Cd2ZnS2Se (P3m1), +1.2% uniaxial strain along [11-20] | GGA-PBE (remark: without LO-TO splitting) | highest optical phonon frequency at Γ 302 cm^-1
tin zirconium niobium sulfide SnZrNb₂S₈ (No. 156), -0.8% isotropic strain within the (0001) plane | DFT-LDA | N(E) within ~0.4 eV of E_F 0.335 states/eV per atom
In₂SeS (No. 160) | HSE06@PBE | calculated band-gap energy 1.0 eV
AuAg₉InSn intermetallic (No. 6) | GGA-PBE | N(E) within ~0.4 eV of E_F 0.297 states/eV per atom
molybdenum manganese nitride MoMnN (No. 119) | GGA-PBE | N(E) within ~0.2 eV of E_F 0.576 states/eV per atom | DOS spin polarization near E_F 28.34 % | max. atomic spin moment m_s 2.494 Bohr magnetons
Pb₂MgSSe₂ (No. 71), (010) plane strained biaxially by +3%, remaining dimensions unchanged | PBE0@PBE | calculated lowest direct band-gap energy E_dir 2.139 eV
Al₅PAs₄ (No. 160), +2% isotropic strain within the (0001) plane | GGA-PBE | strain energy E_s 8.628 meV/atom | mean biaxial stress (tension positive) 2.954 GPa
BiSb3Se4Te2, sheet, +0.8% biaxial strain in its plane | GGA-PBEsol | calculated band-gap energy 0.7 eV
rock salt germanium carbide (No. 225), -3% isotropic strain within the (001) plane | GGA-PBEsol | N(E) within ~0.2 eV of E_F 0.385 states/eV per atom | average v_F 6.825 10⁵ m/s | strain energy E_s 21.14 meV/atom | mean biaxial stress (tension positive) -11.25 GPa
calcium iodide, two-dimensional structure | HSE06@PBE | ionization energy 7.3 eV
Al₃B₄N₇ (No. 8), external pressure of 6 GPa | r²SCAN+rVV10 | calculated band-gap energy 2.9 eV
CsBaClBr₂ (No. 123) | LAK | m_e* 0.43 m_0
gallium aluminum telluride GaAlTe₂, two-dimensional structure, in-plane ε_xx = ε_yy = +0.8% | PBE0@PBE (remark: doubtful) | EA 3.1 eV
barium iron tungsten oxide Ba₃Fe₂WO₉ (No. 186) | PBE+U | heat of formation -2.6 eV per atom
molybdenum thallium telluride Mo₃TlTe₃ (No. 176), -1% isotropic strain within the (10-10) plane | GGA-PBEsol | strain energy E_s 2.174 meV/atom | mean biaxial stress (tension positive) -1.349 GPa
Sn₂S₃Se (No. 26), +1% axial strain in the [010] direction | PBE+D3(BJ) | cell volume per atom 24 Å³/atom
lithium germanide Li₃Ge (No. 225) | revPBE+D3(BJ) | cell volume per atom 13 Å³/atom
magnesium zinc oxide MgZn₄O₅ (No. 119) | WC | m_e* 0.19 m_0
Mg2SSe (F-43m) | PW91 | cell volume per atom 25 Å³/atom
Mo₂SSe₃ (No. 164), -0.75% isotropic strain within the (0001) plane | PBE+D3(BJ) | harmonic mean of the directional hole effective masses 1.021 m_0 | strain energy E_s 1.754 meV/atom | mean biaxial stress (tension positive) -1.819 GPa
Cu₄In₃Sn intermetallic (No. 25), +1.2% axial strain in the [001] direction | r²SCAN | maximum first-shell bond length around tin 2.803 angstrom | average Poisson strain -0.403 %
NbMoSe₂S₂ (No. 187) | rev-vdW-DF2 | density of states at the Fermi level 0.513 states/eV per atom
hexagonal yttrium orthoferrite (No. 194), alternating spin-up and spin-down (0001) planes | r²SCAN | max. atomic spin moment m_s 4.120 Bohr magnetons | relative energy vs. the run started from ferromagnetic order -4.81 meV per Fe atom
MnPt₂Ni₉ intermetallic (No. 164) | SevenNet-l3i5 (machine-learned potential) | heat of formation -0.1 eV per atom
Co₂NiCu₂ intermetallic (No. 160), -1% isotropic strain within the (0001) plane | GGA-PBEsol | out-of-plane strain ε_⊥ for the (0001) orientation 0.609 %
tin zirconium titanium oxide Sn₂ZrTiO₆ (No. 160) | PW91 | harmonic mean of the directional hole effective masses 0.781 m_0
Mo₄Se₃Te₅ (No. 6) | SCAN (remark: doubtful: it includes the strain energy of another functional's geometry) | heat of formation -0.4 eV per atom
tungsten molybdenum selenide WMoSe₄ (No. 187), -0.75% axial strain in the [0001] direction | PBE0@PBE | calculated lowest direct band-gap energy E_dir 2.634 eV [experiment: unstrained WMoSe4 (alloy, P63/mmc): smallest direct gap = 1.56 eV (optical absorption at room temperature)]
CuPt-ordered Ga₂PAs, +0.75% isotropic strain within the (11-20) plane | GGA-PBEsol | lattice parameter a 3.941 angstrom | c lattice constant 19.37 angstrom | mass density 4.720 g/cc | mean distance to the closest neighbouring atom 2.388 angstrom | shortest center-to-vertex distance in the As coordination polyhedron 2.425 angstrom | maximum first-shell bond length around arsenic 2.461 angstrom
tungsten molybdenum sulfide WMoS₄, two-dimensional structure, uniaxially strained by +3.2% along a shortest lattice vector, transverse dimensions unchanged | HSE06@PBE | EA 3.9 eV
Sb₄Se₃Te₃, two-dimensional structure | revTPSS (remark: doubtful: it includes the strain energy of another functional's geometry) | heat of formation -0.2 eV per atom
copper scandium gallium oxide Cu₂ScGaO₄ (No. 164) | MACE-MPA-0 (machine-learned potential) | C44 25.57 GPa | Voigt-Reuss-Hill Poisson ratio ν_VRH 0.344 | polycrystalline longitudinal sound velocity 6.119 km/s | transverse elastic wave velocity in the polycrystal 2.984 km/s | Θ_D (elastic) 431.0 K